{"formula": "AlInAsSb", "sg": "Pmm2, orthorhombic", "xc": "SCAN", "calculated band gap [eV]": 0.39}
{"formula": "TeMo3O12", "sg": "Pm, monoclinic", "xc": "DFT (PBE)", "calculated band gap [eV]": 0.00}
{"formula": "Ba2ScNbO6", "sg": "P4/mmm", "case": "+1% uniaxial strain along [110]", "xc": "HSE06 hybrid DFT", "calculated band gap [eV]": 1.67}
{"formula": "NbTi4Zr2N7", "sg": "R-3m, rhombohedral", "case": "+1.5% biaxial strain parallel to (0001)", "xc": "WC", "calculated band gap [eV]": 0.00}
{"formula": "Sc2Ge2O5", "sg": "P-3m1, trigonal", "xc": "HSEsol", "calculated band gap [eV]": 1.67}
{"formula": "MnFeI4", "case": "sheet", "xc": "r2SCAN meta-GGA", "remark": "not the ground state", "calculated band gap [eV]": 0.00}
{"formula": "WO3", "sg": "P4/nmm, tetragonal", "case": "ε_biax = -1.5% in the (100) plane, all other strains zero", "xc": "PBE0@PBE", "calculated band gap [eV]": 2.85, "experiment": "unstrained WO3 (P21/c): band gap 2.6 eV (bulk)"}
{"formula": "AlB2N3", "sg": "P63mc, hexagonal", "xc": "GW (G0W0 from PBEsol)", "calculated band gap [eV]": 5.26}
{"formula": "Cu4OS", "sg": "P-43m", "case": "+2% uniaxial strain along [111]", "xc": "PBE+D3(BJ)", "calculated band gap [eV]": 1.10}
{"formula": "ZrGeTe4", "sg": "Cmc21, orthorhombic", "xc": "rev-vdW-DF2", "calculated band gap [eV]": 0.19, "experiment": "band gap 0.5 eV (photoresponse onset)"}
{"formula": "PdCs2I6", "sg": "Fm-3m, cubic", "xc": "B3LYP", "calculated band gap [eV]": 0.94}
{"formula": "SiGe", "sg": "P3m1", "case": "+1% uniaxial strain along [0001]", "xc": "HSE06 hybrid DFT", "calculated band gap [eV]": 1.03, "experiment": "Si0.5Ge0.5 (alloy, amorphous): optical gap 1.45 eV (film, hydrogenated a-Si,Ge:H, about 50 at.% Ge, glow discharge, Tauc plot)"}
{"formula": "TiCuNaN2", "sg": "P-4m2, tetragonal", "xc": "DFT (PBEsol)", "calculated band gap [eV]": 1.10}
{"formula": "AlNi2Sb", "sg": "P4mm, tetragonal", "xc": "MS2", "calculated band gap [eV]": 0.00}
{"formula": "NbKO3", "sg": "Pm-3m, cubic", "case": "under uniaxial strain of -2.4% in the [111] direction", "xc": "PBE0", "calculated band gap [eV]": 3.43}
{"formula": "NiRuSi4", "sg": "R-3m, rhombohedral", "case": "using the RuIrSi4 cell parameters", "xc": "PW91", "calculated band gap [eV]": 0.00}
{"formula": "ordered Hf0.375Zr0.625N", "sg": "P-6m2, hexagonal", "case": "under uniaxial strain of -1.5% in the [0001] direction", "xc": "r2SCAN meta-GGA", "calculated band gap [eV]": 0.00}
{"formula": "ordered In1.5Ga0.5O3", "sg": "R3, rhombohedral", "xc": "DFT-LDA", "calculated band gap [eV]": 1.41}
{"formula": "ScLaSi2O7", "sg": "C2, monoclinic", "case": "using the LuScSi2O7 cell parameters", "xc": "r2SCAN meta-GGA", "calculated band gap [eV]": 5.56}
{"formula": "SiO2", "sg": "C2, monoclinic", "case": "+2% biaxial strain parallel to (001)", "xc": "HSE06@PBE", "calculated band gap [eV]": 7.31, "experiment": "unstrained SiO2 (phase not stated): band gap 9.0 eV (indirect)"}
{"formula": "GaAs", "xc": "GW (G0W0 from LDA)", "calculated band gap [eV]": 1.21, "experiment": "band gap 1.42 eV (300 K, bulk)"}
{"formula": "Al2GaSb3", "sg": "P3m1, trigonal", "case": "under uniaxial strain of +2.4% in the [0001] direction, other dimensions fixed", "xc": "DFT-LDA", "calculated band gap [eV]": 0.17}
{"formula": "Cs2InCuO2", "sg": "C2/m", "xc": "DFT (PBEsol)", "calculated band gap [eV]": 0.00}
{"formula": "InGaAl2N4", "sg": "P-42m", "xc": "revPBE", "calculated band gap [eV]": 1.75}
{"formula": "LiAuTe", "sg": "Fddd", "xc": "r2SCAN meta-GGA", "calculated band gap [eV]": 1.51}
{"formula": "Ti2TaHfSi4", "sg": "Pmm2, orthorhombic", "case": "pressurized to 9 GPa", "xc": "r2SCAN meta-GGA", "calculated band gap [eV]": 0.00}
{"formula": "TaScB2", "sg": "Pmn21, orthorhombic", "case": "under uniaxial strain of -1.5% in the [010] direction", "xc": "AM05", "calculated band gap [eV]": 0.00}
{"formula": "Li2RhGaO4", "sg": "P-3m1", "xc": "WC", "calculated band gap [eV]": 0.54}
{"formula": "ZnO", "case": "under uniaxial strain of -1.5% in the [0001] direction", "xc": "PBEsol+D3(BJ)", "calculated band gap [eV]": 0.75, "experiment": "unstrained ZnO (P63mc): band gap 3.2 eV (300 K)"}
{"formula": "HfO2", "sg": "P42/nmc", "xc": "DFT (PBEsol)", "calculated band gap [eV]": 4.59, "experiment": "HfO2 (amorphous): band gap 5.7 eV (electron energy loss spectroscopy)"}
{"formula": "CdZn5O6", "sg": "Cm", "case": "+2.4% biaxial strain in the (100) plane, other dimensions held", "xc": "DFT (PBE)", "calculated band gap [eV]": 0.39}
{"formula": "ordered Mo0.5W0.5S2", "sg": "C2/m, monoclinic", "case": "+1% biaxial strain parallel to (100)", "xc": "DFT (PBE)", "calculated band gap [eV]": 0.80, "experiment": "unstrained Mo0.5W0.5S2 (alloy, P63/mmc): band gap 1.4 eV (photoluminescence at ambient conditions)"}